Computed values

| crystal | symmetry | theory | εs | observed |
|---|---|---|---|---|
| yttrium(III) telluride | No. 12 | r²SCAN and r²SCAN+rVV10 | 16.9 | - |
| CaWON2 | P1 | r²SCAN | 53.5 | - |
| MgCdO2 | No. 8 | r²SCAN | 7.8 | - |
| FeSb(PO4)2 | No. 11 | r²SCAN+U+rVV10 and HSE06 | 14.7 | - |
| CeZrF7 | No. 4 | r²SCAN+U and HSE06 | 8.5 | - |
| yttrium fluoride | No. 63 | r²SCAN | 9.5 | YF3 (Pnma): static permittivity 9.723 (along b, 295 K, polarized infrared reflectance) |
| ZnPd3O6 | No. 65 | r²SCAN | 18.8 | - |
| SrCuO2(O2) | P-1 | r²SCAN and HSE06 | 8.5 | - |
| SrYCuSe2S | No. 63 | r²SCAN | 14.6 | - |
| K2PtC2 | P-3m1 | r²SCAN | 11.2 | - |
| sodium hexachloromolybdate(III) | No. 163 | r²SCAN+U+rVV10 and HSE06 | 5.0 | - |
| gold(I) iodide | No. 138 | r²SCAN and r²SCAN+rVV10 | 7.6 | - |
| SrBi2HfO6 | No. 146 | r²SCAN | 34.3 | - |
| ZnIn2TeSe3 | No. 1 | r²SCAN and r²SCAN+rVV10 | 10.7 | - |
| Ba2InO3Br | P4/nmm | r²SCAN | 19.7 | - |
| LiInSi2O6 | C2/c | r²SCAN | 7.2 | - |
| Cs3AuGe4 | No. 59 | r²SCAN | 11.5 | - |
| CuZnGaSe3 | No. 8 | r²SCAN | 11.3 | - |
| Ba2TeSe | R-3m | r²SCAN and r²SCAN+rVV10 | 11.6 | - |
| Ba2GeSe4 | No. 11 | r²SCAN and r²SCAN+rVV10 | 15.4 | - |
| Ca4Mg3H14 | No. 189 | r²SCAN | 13.0 | - |
| α-zinc pyrovanadate | - | r²SCAN | 9.4 | static permittivity 9.67 (polycrystal, microwave dielectric measurement) |
| PbPdSi(P2O7)2 | No. 11 | r²SCAN | 9.7 | - |
| Y2MnGe4O12 | No. 67 | r²SCAN+U and HSE06 | 12.1 | - |